Computed values

| formula | space group | case | method | remark | result | experiment |
|---|---|---|---|---|---|---|
| ZnIn2S4 | - | sheet | HSE06+D3(BJ) | doubtful | ionisation energy 4.26 eV | - |
| ordered HfS1.5Se0.5 | P3m1 | - | PBE+D3(BJ) | - | V/N 22.3 Å3/atom | - |
| FeRuTi2O6 | R3 | -1.5% uniaxial strain along [11-20] | DFT-PBEsol | - | lattice constant c 14.54 Å; density 6.066 g/cm^3; mean nearest-neighbour distance 1.931 Å; minimum distance from Ru to its nearest neighbors 2.028 Å; maximum distance from Ru to its first-shell neighbors 2.088 Å; ⟨ε_⊥⟩ 0.635 % | - |
| CuAu-ordered GaP0.5As0.5 | P-4m2 | - | GW (G0W0@PBE) | - | calculated minimum vertical band gap 1.538 eV | GaP0.5As0.5 (alloy, F-43m): smallest direct gap = 2.04 eV (polycrystal, 1e+17 carriers per cm³, 300 K, electroreflectance) |
| Hg4Mg2S5Se | P3m1 | - | HSE06@PBE | - | calculated minimum vertical band gap 0.956 eV | - |
| ordered In0.5Al0.5Te | R-3m | +2.4% uniaxial strain along [11-20], other dimensions held | PET-MAD-S 1.6 (machine-learned potential) | - | strain energy 3.732 meV per atom; uniaxial normal stress (compression negative) 1.694 GPa | - |
| AuKBrI | R3m | at 1.5 GPa | DFT-PBE | - | V/N 32.7 Å3/atom | - |
| Sn2GeSiO8 | Cmmm | +4.5% biaxial strain in the (001) plane | DFT-HSE06 | - | calculated minimum vertical band gap 2.417 eV | - |
| ThCs2F6 | P-62m | - | SevenNet-0 (machine-learned potential) | without LO-TO splitting | highest Γ-point phonon frequency 425 cm⁻¹ | - |
| silver chromium disulfide (AgCrS2) | R3m | -1.5% biaxial strain in the (0001) plane | DFT-PBEsol | - | out-of-plane strain normal to (0001) 1.206 % | - |
| rutile germanium dioxide | - | +4.5% shear strain between [100] and [001] | GW (G0W0@PBE) | - | calculated minimum vertical band gap 3.040 eV | unstrained GeO2 (rutile, P42/mnm): band gap = 4.68 eV (10 K, optical absorption) |
| B1 calcium telluride | - | +2% uniaxial strain along [001] | revPBE | - | calculated energy band gap 1.55 eV | unstrained CaTe (Fm-3m): optical gap = 4.1 eV |
| Ga4SbAs2P | P-42m | - | PET-OMAD-S+D3(BJ) (machine-learned potential) | - | incompressibility 68 GPa | - |
| TiMoN | I41md | +2.4% uniaxial strain along [100] | DFT-PBEsol | - | calculated energy band gap 0.00 eV | - |
| ordered Sn0.6Ge0.1Si0.3 | Cm | - | GFN1-xTB (tight binding) | without LO-TO splitting | highest Γ-point phonon frequency 442 cm⁻¹ | - |
| MoNbTaP3 | Amm2 | -2% uniaxial strain along [100] | DFT-r2SCAN | - | V/N 15.3 Å3/atom | - |
| SnHfSr2O6 | C2/m | - | DFT-PBEsol | - | incompressibility 163 GPa | - |
| Ba3Y2O6 | I4/mmm | - | DFT-PBEsol | - | density 5.668 g/cm^3; mean nearest-neighbour distance 2.279 Å; cell parameter a 4.342 Å; lattice constant c 21.32 Å; mean distance d_avg of the 5 nearest atoms from the Y site 2.187 Å | - |
| cubic perovskite KMnF3 | Pm-3m | - | DFT-PBEsol | - | net magnetization 0.00 μB per atom | - |
| Pt4Pd | R-3m | - | PET-MAD-S 1.6 (machine-learned potential) | - | incompressibility 205 GPa | - |
| NaCl-type yttrium arsenide | - | - | rSCAN | without LO-TO splitting | highest Γ-point phonon frequency 177 cm⁻¹ | - |
| lead tellurite (PbTeO3) | P21/m | +2% uniaxial strain along [010], other dimensions held | DFT-PBEsol | - | calculated minimum vertical band gap 2.190 eV | - |
| ZrSn2S3Se3 | - | sheet, on the lattice of TiSn2S3Se3 | DFT-r2SCAN | doubtful | ionisation energy 6.29 eV | - |
| silicon carbide (SiC) | R-3m | +0.8% uniaxial strain along [11-20] | MEAM (force field) | - | strain energy 0.740 meV per atom; uniaxial normal stress (compression negative) 3.011 GPa | - |
| Zr2CN | Fd-3m | - | WC | - | density of electronic states g(E) within roughly 0.4 eV on either side of the Fermi level 0.258 states/eV per atom | - |
| Ir2Co3Cr3 | P-6m2 | - | DFT (LDA) | - | heat of formation -0.10 eV/atom | - |
| Cr7WN8 | P3m1 | - | PET-OMat-S (machine-learned potential) | without LO-TO splitting | highest Γ-point phonon frequency 711 cm⁻¹ | - |
| ordered MoSe0.5S1.5 | - | 2D sheet, +1.6% uniaxial strain along a shortest lattice vector, other dimensions held | DFT-PBE | - | electron affinity 4.03 eV | - |
| PtTi3Si4 | Pm | +3% biaxial strain in the (001) plane | DFT-PBEsol | - | V/N 14.7 Å3/atom | - |
| V9K2O19 | C2/m | - | PBE+U | - | heat of formation -2.36 eV/atom | - |
| Ga7P4Sb3 | Cm | - | DFT-PBE | - | V/N 24.4 Å3/atom | - |
| PtNi3GeSi3 | Pm | at 8 GPa | DFT-PBEsol | - | V/N 12.4 Å3/atom | - |